First-principles data

Q: What does GGA-PBE give for a (0001)-oriented film of Si<sub>3</sub>N<sub>4</sub> (trisilicon tetranitride) (around 7 angstroms thick, outermost nitrogen swapped out for arsenic)?
A: The IP is 5.32 eV.

Q: What does GGA-PBE give for the (110) facet of thortveitite-type magnesium diarsenate (film 5.2 angstroms in thickness)?
A: The IP is 7.64 eV.

Task: estimate the GGA-PBEsol result for the (010) facet of monoclinic K<sub>2</sub>BiSbTe<sub>4</sub> (C2/m) (film 4.5 angstroms in thickness).
Answer: IP 4.27 eV

Task: estimate the RPBE result for the (11-20) facet of rhombohedral ZnSiN<sub>2</sub> (zinc silicon nitride) (R-3m) (film 5.6 angstroms in thickness).
Answer: IP 4.94 eV

Task: estimate the HSE06@PBE result for the (110) surface of cubic K2SiF6 (Fm-3m) (11.7 Å film).
Answer: IP 10.13 eV

Q: What does r²SCAN give for the (11-20) facet of rhombohedral CdZnTe<sub>2</sub> (R3m) (film 9.0 angstroms in thickness)?
A: The IP is 5.57 eV.

Task: estimate the GGA-PBEsol result for the (0001) facet of alpha-quartz germanium oxide (P3<sub>2</sub>21) (film 9.5 angstroms in thickness).
Answer: IP 8.24 eV

Task: estimate the GGA-PBEsol result for the (11-20) facet of rhombohedral MgCd<sub>3</sub>ZnTe<sub>5</sub> (R3m) (film 9.0 angstroms in thickness).
Answer: IP 5.39 eV

Task: estimate the vdW-DF result for the (11-20) facet of rhombohedral Al<sub>2</sub>NP (R3m) (film 3.5 angstroms in thickness).
Answer: IP 5.87 eV

Task: estimate the HSEsol result for the (110) facet of halite (common salt) (film 4.0 angstroms in thickness).
Answer: IP 7.49 eV
Experimentally, NaCl (Fm-3m) has an ionisation energy of 9 eV.

Q: What does PBE+D3(BJ) give for a nanosheet of trigonal ZrS<sub>2</sub> (zirconium disulphide) (P-3m1) (layer count 1)?
A: The IP is 6.39 eV.
When ZrS2 (P-3m1) is measured, the ionisation energy is 6.9 eV (single crystal, (001) face, photoemission threshold).

Q: What does r2SCAN+D3(BJ)-ATM give for the (11-20) facet of rhombohedral SnGe<sub>3</sub> (R3m) (8.5 Å thick hydrogen-passivated film)?
A: The IP is 4.65 eV.